Computed values

crystal; symmetry; system; theory; result; expt.
La2InAl; Fm-3m; -; HSE06 hybrid DFT; "electronic density of states near the Fermi level (within about 0.2 eV) 0.286 states/eV per atom; average band velocity magnitude at E_F 5.810 10⁵ m/s"; -
intermetallic Rh₃PtAl₄; #47; under an applied pressure of 1.5 GPa; HSE06 hybrid DFT; electronic density of states near the Fermi level (within about 0.2 eV) 0.177 states/eV per atom; -
Nb4InSiC2; P-6m2; on the lattice of Nb4InGaC2; HSE06 hybrid DFT; electronic density of states near the Fermi level (within about 0.2 eV) 0.363 states/eV per atom; -
perovskite Ti₃AlC; -; -; DFT (PBEsol); "electronic density of states near the Fermi level (within about 0.2 eV) 0.580 states/eV per atom; Voigt–Reuss–Hill shear modulus 109.2 GPa; VRH Young's modulus 268.0 GPa; elastic stiffness constant C11 348.5 GPa; elastic stiffness constant C12 71.20 GPa; elastic stiffness constant C44 93.01 GPa"; shear modulus = 83.4 GPa (powder), Young's modulus = 208.9 GPa (powder)
Ta2Se3; P21/m; +2.4% biaxial strain in the (100) plane, other dimensions held; mBEEF; electronic density of states near the Fermi level (within about 0.2 eV) 0.449 states/eV per atom; -
intermetallic Ti₃Zn₂Ga; #65; -; DFT-LDA; electronic density of states near the Fermi level (within about 0.2 eV) 0.948 states/eV per atom; -
TaTiMo2; Cmmm; on the lattice of TaWMo2; r2SCAN meta-GGA; "electronic density of states near the Fermi level (within about 0.2 eV) 1.099 states/eV per atom; average band velocity magnitude at E_F 4.041 10⁵ m/s; orientationally averaged unscreened plasma frequency 6.614 eV; mean ρ_0 × λ over crystal directions 6.317 10⁻¹⁶ Ω m²"; -
Ti₂Se₃ (titanium selenide); #167; biaxially strained by +1% in the (0001) plane; LDA (VWN); electronic density of states near the Fermi level (within about 0.2 eV) 0.782 states/eV per atom; -
intermetallic TaZnAg; #129; at the lattice parameters of TaAuAg; r2SCAN-L; electronic density of states near the Fermi level (within about 0.2 eV) 0.609 states/eV per atom; -
La₂GaSi₂ (lanthanum gallium silicide); #71; -; HSE06 hybrid DFT; electronic density of states near the Fermi level (within about 0.2 eV) 0.499 states/eV per atom; -
InGa₂AlN₂As₂; #8; -; HSE06 hybrid DFT; electronic density of states near the Fermi level (within about 0.2 eV) 0.031 states/eV per atom; -
VIr3; Pm-3m; -; LDA (VWN); "electronic density of states near the Fermi level (within about 0.2 eV) 0.571 states/eV per atom; average band velocity magnitude at E_F 4.672 10⁵ m/s"; -
HfNbSi₂C₄; #156; biaxially strained by -2.25% in the (0001) plane; optB88-vdW; "electronic density of states near the Fermi level (within about 0.2 eV) 0.387 states/eV per atom; E_strain 14.36 meV per atom; average in-plane stress (tensile positive) -8.245 GPa"; -
intermetallic TaHfWMo; #216; at the lattice parameters of TaNbWMo; TM; "electronic density of states near the Fermi level (within about 0.2 eV) 1.091 states/eV per atom; average band velocity magnitude at E_F 5.741 10⁵ m/s"; -
LaCoCu2; R3m; -; BLYP; "electronic density of states near the Fermi level (within about 0.2 eV) 0.927 states/eV per atom; average band velocity magnitude at E_F 2.690 10⁵ m/s"; -
intermetallic Ru₃Zn; #187; -; DFT-LDA; "electronic density of states near the Fermi level (within about 0.2 eV) 0.593 states/eV per atom; average band velocity magnitude at E_F 4.922 10⁵ m/s"; -